Ag2AsCl5 (P1); r2SCAN+rVV10; mean atomic volume 24 Å³ per atom
NaAg3ZrTe4 (P-43m); r2SCAN+rVV10; mean atomic volume 32 Å³ per atom
Ba-Sr-Ca compound Ba12Sr3Ca (P4/mmm); r2SCAN meta-GGA; mean atomic volume 64 Å³ per atom
Sc-Ni-Ir compound Sc5Ni4Ir (P4/mmm); r2SCAN meta-GGA; mean atomic volume 16 Å³ per atom
Cs2Te2 (Pbam); r2SCAN+rVV10; mean atomic volume 44 Å³ per atom
Y3Ge2Se (Immm); r2SCAN meta-GGA; mean atomic volume 25 Å³ per atom
thallium silver strontium iodide TlAgSr2I6 (R3); r2SCAN+rVV10; mean atomic volume 42 Å³ per atom
Y3GeS6 (Cmc21); r2SCAN meta-GGA; mean atomic volume 23 Å³ per atom
Li6BrCl5 (C2/m); r2SCAN meta-GGA; mean atomic volume 17 Å³ per atom
La2YPt9 (R-3m); r2SCAN meta-GGA; mean atomic volume 19 Å³ per atom
rubidium gadolinium beryllium sulfide RbGdBeS3 (Cmcm); r2SCAN+rVV10; mean atomic volume 25 Å³ per atom
BaOHBr (P63mc); r2SCAN meta-GGA; mean atomic volume 24 Å³ per atom
Ba-Pd-Sn compound Ba3Pd4Sn2 (C2/m); r2SCAN meta-GGA; mean atomic volume 27 Å³ per atom
thallium mercury neptunium chloride Tl2HgNpCl8 (P2/m); r2SCAN+U; mean atomic volume 34 Å³ per atom
copper manganese tungsten selenide Cu6MnWSe8 (P-4m2); r2SCAN meta-GGA; mean atomic volume 22 Å³ per atom
Mn-Pt-Cu compound Mn5Pt6Cu (Immm); r2SCAN meta-GGA; mean atomic volume 14 Å³ per atom
cesium thorium tungsten oxide Cs2ThW3O12 (R-3m); r2SCAN meta-GGA; mean atomic volume 17 Å³ per atom
lanthanum platinum phosphide La2Pt6P3 (I41/amd); r2SCAN meta-GGA; mean atomic volume 18 Å³ per atom
Ag6Si2O7 (P21); r2SCAN meta-GGA; mean atomic volume 14 Å³ per atom; vs observed: volume = 13.73 Å³/atom (diffraction)
Sr-Ag-In compound Sr2AgIn2 (C2/m); r2SCAN meta-GGA; mean atomic volume 31 Å³ per atom
Ca-Pd-Au compound Ca2Pd3Au4 (Fmmm); r2SCAN meta-GGA; mean atomic volume 19 Å³ per atom
Li3V2O10P2 (P-1); r2SCAN+U; mean atomic volume 10 Å³ per atom
yttrium silver germanide Y3Ag4Ge4 (Immm); r2SCAN meta-GGA; mean atomic volume 20 Å³ per atom
aluminum chromium fluoride AlCrF5 (Immm); r2SCAN+U; mean atomic volume 12 Å³ per atom